Simulation summary

According to hybrid DFT (HSE06), Zn2TaN3 (Cmc21) (temperature: 300) has a lattice thermal conductivity in its best direction at 300 K by the Boltzmann equation in HSE06 of 24.01 W/(m K), a mean lattice thermal conductivity with one isotope of each element at 300 K by the Boltzmann equation in HSE06 of 22.76 W/(m K), a share of the heat-carrying phonons' scattering that is by four-phonon collisions at 300 K by the Boltzmann equation in HSE06 of 6.5 %, a free path beyond which half of the heat is carried at 300 K by the Boltzmann equation in HSE06 of 116.7 nm, a lattice thermal conductivity along a at 300 K by the Boltzmann equation in HSE06 of 20.47 W/(m K) and a lattice thermal conductivity along b at 300 K by the Boltzmann equation in HSE06 of 21.11 W/(m K).
At the hybrid DFT (HSE06) level, tetragonal InRbTe2 (I4/mcm, no. 140) shows a lattice thermal conductivity in its best direction at 300 K by the Boltzmann equation in HSE06 of 1.87 W/(m K).
At the hybrid DFT (HSE06) level, chalcopyrite-type zinc germanium phosphide (temperature: 300) shows a lattice thermal conductivity in its best direction at 300 K by the Boltzmann equation in HSE06 of 41.89 W/(m K), a mean lattice thermal conductivity with one isotope of each element at 300 K by the Boltzmann equation in HSE06 of 43.84 W/(m K), a share of the heat-carrying phonons' scattering that is by four-phonon collisions at 300 K by the Boltzmann equation in HSE06 of 8.0 %, a free path beyond which half of the heat is carried at 300 K by the Boltzmann equation in HSE06 of 520.7 nm, a lattice thermal conductivity along a at 300 K by the Boltzmann equation in HSE06 of 40.20 W/(m K) and a lattice thermal conductivity along b at 300 K by the Boltzmann equation in HSE06 of 40.20 W/(m K). Experiment gives ZnGeP2 (I-42d) a thermal conductivity of 35 W/(m K) (single crystal, in the basal plane).
At the hybrid DFT (HSE06) level, orthorhombic BeY2O4 (Pnma, no. 62) shows a lattice thermal conductivity in its best direction at 300 K by the Boltzmann equation in HSE06 of 4.87 W/(m K).
At the hybrid DFT (HSE06) level, Y2GeP (C2/m) (temperature: 300) (remark: without scattering by electrons; metallic, and in good metals electrons carry most of the heat; the lattice part leaves out scattering by electrons, so may be too high) shows a lattice thermal conductivity in its best direction at 300 K by the Boltzmann equation in HSE06 of 6.98 W/(m K), a mean lattice thermal conductivity with one isotope of each element at 300 K by the Boltzmann equation in HSE06 of 6.33 W/(m K), a lattice thermal conductivity along a at 300 K by the Boltzmann equation in HSE06 of 6.06 W/(m K), a lattice thermal conductivity along b at 300 K by the Boltzmann equation in HSE06 of 6.01 W/(m K) and a lattice thermal conductivity along c at 300 K by the Boltzmann equation in HSE06 of 6.79 W/(m K).
According to hybrid DFT (HSE06), ZnBeO2 (I-42d) has a lattice thermal conductivity in its best direction at 300 K by the Boltzmann equation in HSE06 of 27.57 W/(m K).
At the hybrid DFT (HSE06) level, Li2MgCdP2 (P-4m2) shows a lattice thermal conductivity in its best direction at 300 K by the Boltzmann equation in HSE06 of 3.94 W/(m K).
According to hybrid DFT (HSE06), rhombohedral Al4B6O15 (R3, no. 146) (temperature: 300) has a lattice thermal conductivity in its best direction at 300 K by the Boltzmann equation in HSE06 of 22.70 W/(m K), a mean lattice thermal conductivity with one isotope of each element at 300 K by the Boltzmann equation in HSE06 of 14.38 W/(m K), a share of the heat-carrying phonons' scattering that is by four-phonon collisions at 300 K by the Boltzmann equation in HSE06 of 5.6 %, a free path beyond which half of the heat is carried at 300 K by the Boltzmann equation in HSE06 of 78.4 nm, a lattice thermal conductivity along a at 300 K by the Boltzmann equation in HSE06 of 10.14 W/(m K) and a lattice thermal conductivity along b at 300 K by the Boltzmann equation in HSE06 of 10.14 W/(m K).
At the hybrid DFT (HSE06) level, CuZn2AlTe4 (I-42m) shows a lattice thermal conductivity in its best direction at 300 K by the Boltzmann equation in HSE06 of 9.98 W/(m K).
At the hybrid DFT (HSE06) level, orthorhombic Nb3N2 (Immm, no. 71) (temperature: 300) (remark: without scattering by electrons; metallic, and in good metals electrons carry most of the heat; the lattice part leaves out scattering by electrons, so may be too high) shows a lattice thermal conductivity in its best direction at 300 K by the Boltzmann equation in HSE06 of 32.48 W/(m K), a mean lattice thermal conductivity with one isotope of each element at 300 K by the Boltzmann equation in HSE06 of 26.23 W/(m K), a lattice thermal conductivity along a at 300 K by the Boltzmann equation in HSE06 of 27.32 W/(m K), a lattice thermal conductivity along b at 300 K by the Boltzmann equation in HSE06 of 18.34 W/(m K) and a lattice thermal conductivity along c at 300 K by the Boltzmann equation in HSE06 of 32.48 W/(m K).
At the hybrid DFT (HSE06) level, tetragonal Ca4Sb2Te (I-42d, no. 122) shows a lattice thermal conductivity in its best direction at 300 K by the Boltzmann equation in HSE06 of 1.64 W/(m K).
At the hybrid DFT (HSE06) level, CdZnSn2As4 (I-4) (temperature: 300) (remark: k-mesh untested) shows a lattice thermal conductivity in its best direction at 300 K by the Boltzmann equation in HSE06 of 11.28 W/(m K), a mean lattice thermal conductivity with one isotope of each element at 300 K by the Boltzmann equation in HSE06 of 11.28 W/(m K), a lattice thermal conductivity along a at 300 K by the Boltzmann equation in HSE06 of 11.01 W/(m K), a lattice thermal conductivity along b at 300 K by the Boltzmann equation in HSE06 of 11.01 W/(m K) and a lattice thermal conductivity along c at 300 K by the Boltzmann equation in HSE06 of 11.28 W/(m K).
At the hybrid DFT (HSE06) level, rhombohedral AlScMgO4 (R3m, no. 160) (temperature: 300) shows a lattice thermal conductivity in its best direction at 300 K by the Boltzmann equation in HSE06 of 27.13 W/(m K), a mean lattice thermal conductivity with one isotope of each element at 300 K by the Boltzmann equation in HSE06 of 24.73 W/(m K), a share of the heat-carrying phonons' scattering that is by four-phonon collisions at 300 K by the Boltzmann equation in HSE06 of 4.9 %, a free path beyond which half of the heat is carried at 300 K by the Boltzmann equation in HSE06 of 76.2 nm, a lattice thermal conductivity along a at 300 K by the Boltzmann equation in HSE06 of 27.13 W/(m K) and a lattice thermal conductivity along b at 300 K by the Boltzmann equation in HSE06 of 27.13 W/(m K). Experiment gives AlScMgO4 (R-3m) a thermal conductivity of 6.2 W/(m K) (295 K, dc heated bar).
According to hybrid DFT (HSE06), monoclinic In2Zn3Te6 (Cm, no. 8) (temperature: 300) has a lattice thermal conductivity in its best direction at 300 K by the Boltzmann equation in HSE06 of 3.69 W/(m K), a mean lattice thermal conductivity with one isotope of each element at 300 K by the Boltzmann equation in HSE06 of 3.53 W/(m K), a share of the heat-carrying phonons' scattering that is by four-phonon collisions at 300 K by the Boltzmann equation in HSE06 of 9.9 %, a free path beyond which half of the heat is carried at 300 K by the Boltzmann equation in HSE06 of 91.5 nm, a lattice thermal conductivity along a at 300 K by the Boltzmann equation in HSE06 of 3.69 W/(m K) and a lattice thermal conductivity along b at 300 K by the Boltzmann equation in HSE06 of 3.12 W/(m K).
At the hybrid DFT (HSE06) level, hexagonal Cd7CaO8 (P-6m2, no. 187) shows a lattice thermal conductivity in its best direction at 300 K by the Boltzmann equation in HSE06 of 17.26 W/(m K).
At the hybrid DFT (HSE06) level, wolframite-type scandium niobate (P2/c, no. 13) (temperature: 300) shows a lattice thermal conductivity in its best direction at 300 K by the Boltzmann equation in HSE06 of 10.81 W/(m K), a mean lattice thermal conductivity with one isotope of each element at 300 K by the Boltzmann equation in HSE06 of 8.51 W/(m K), a share of the heat-carrying phonons' scattering that is by four-phonon collisions at 300 K by the Boltzmann equation in HSE06 of 3.9 %, a free path beyond which half of the heat is carried at 300 K by the Boltzmann equation in HSE06 of 24.1 nm, a lattice thermal conductivity along a at 300 K by the Boltzmann equation in HSE06 of 8.80 W/(m K) and a lattice thermal conductivity along b at 300 K by the Boltzmann equation in HSE06 of 5.90 W/(m K).
According to hybrid DFT (HSE06), Zn2Al2O5 (R3m) (temperature: 300) has a lattice thermal conductivity in its best direction at 300 K by the Boltzmann equation in HSE06 of 17.51 W/(m K), a mean lattice thermal conductivity with one isotope of each element at 300 K by the Boltzmann equation in HSE06 of 15.99 W/(m K), a share of the heat-carrying phonons' scattering that is by four-phonon collisions at 300 K by the Boltzmann equation in HSE06 of 6.2 %, a free path beyond which half of the heat is carried at 300 K by the Boltzmann equation in HSE06 of 28.9 nm, a lattice thermal conductivity along a at 300 K by the Boltzmann equation in HSE06 of 17.51 W/(m K) and a lattice thermal conductivity along b at 300 K by the Boltzmann equation in HSE06 of 17.51 W/(m K).
According to hybrid DFT (HSE06), monoclinic Sc2GeTe4 (C2/m, no. 12) (temperature: 300) has a lattice thermal conductivity in its best direction at 300 K by the Boltzmann equation in HSE06 of 1.51 W/(m K), a mean lattice thermal conductivity with one isotope of each element at 300 K by the Boltzmann equation in HSE06 of 1.14 W/(m K), a share of the heat-carrying phonons' scattering that is by four-phonon collisions at 300 K by the Boltzmann equation in HSE06 of 17.0 %, a free path beyond which half of the heat is carried at 300 K by the Boltzmann equation in HSE06 of 12.4 nm, a lattice thermal conductivity along a at 300 K by the Boltzmann equation in HSE06 of 0.82 W/(m K) and a lattice thermal conductivity along b at 300 K by the Boltzmann equation in HSE06 of 1.51 W/(m K).
At the hybrid DFT (HSE06) level, monoclinic ScKSi2O6 (C2/c, no. 15) shows a lattice thermal conductivity in its best direction at 300 K by the Boltzmann equation in HSE06 of 9.25 W/(m K).
At the hybrid DFT (HSE06) level, orthorhombic HgMgSe2 (Pmn21, no. 31) (temperature: 300) shows a lattice thermal conductivity in its best direction at 300 K by the Boltzmann equation in HSE06 of 1.94 W/(m K), a mean lattice thermal conductivity with one isotope of each element at 300 K by the Boltzmann equation in HSE06 of 1.56 W/(m K), a share of the heat-carrying phonons' scattering that is by four-phonon collisions at 300 K by the Boltzmann equation in HSE06 of 29.4 %, a free path beyond which half of the heat is carried at 300 K by the Boltzmann equation in HSE06 of 58.5 nm, a lattice thermal conductivity along a at 300 K by the Boltzmann equation in HSE06 of 1.94 W/(m K) and a lattice thermal conductivity along b at 300 K by the Boltzmann equation in HSE06 of 1.02 W/(m K).
At the hybrid DFT (HSE06) level, chalcopyrite silver indium telluride (temperature: 300) shows a lattice thermal conductivity in its best direction at 300 K by the Boltzmann equation in HSE06 of 2.39 W/(m K), a mean lattice thermal conductivity with one isotope of each element at 300 K by the Boltzmann equation in HSE06 of 2.37 W/(m K), a share of the heat-carrying phonons' scattering that is by four-phonon collisions at 300 K by the Boltzmann equation in HSE06 of 24.9 %, a free path beyond which half of the heat is carried at 300 K by the Boltzmann equation in HSE06 of 181.9 nm, a lattice thermal conductivity along a at 300 K by the Boltzmann equation in HSE06 of 2.35 W/(m K) and a lattice thermal conductivity along b at 300 K by the Boltzmann equation in HSE06 of 2.35 W/(m K). As measured, it has a thermal conductivity of 0.015 W/(cm K) (chalcopyrite).
According to hybrid DFT (HSE06), orthorhombic nickel(II) sulfate (NiSO4) (Cmcm, no. 63) (temperature: 300) (remark: without scattering by spins) has a lattice thermal conductivity in its best direction at 300 K by the Boltzmann equation in HSE06 of 9.42 W/(m K), a mean lattice thermal conductivity with one isotope of each element at 300 K by the Boltzmann equation in HSE06 of 8.03 W/(m K), a lattice thermal conductivity along a at 300 K by the Boltzmann equation in HSE06 of 9.42 W/(m K), a lattice thermal conductivity along b at 300 K by the Boltzmann equation in HSE06 of 7.66 W/(m K) and a lattice thermal conductivity along c at 300 K by the Boltzmann equation in HSE06 of 6.58 W/(m K).
According to hybrid DFT (HSE06), monoclinic HfSrGeO5 (C2/c, no. 15) has a lattice thermal conductivity in its best direction at 300 K by the Boltzmann equation in HSE06 of 3.84 W/(m K).
According to hybrid DFT (HSE06), monoclinic Zn2TeS (Cm, no. 8) has a lattice thermal conductivity in its best direction at 300 K by the Boltzmann equation in HSE06 of 11.51 W/(m K).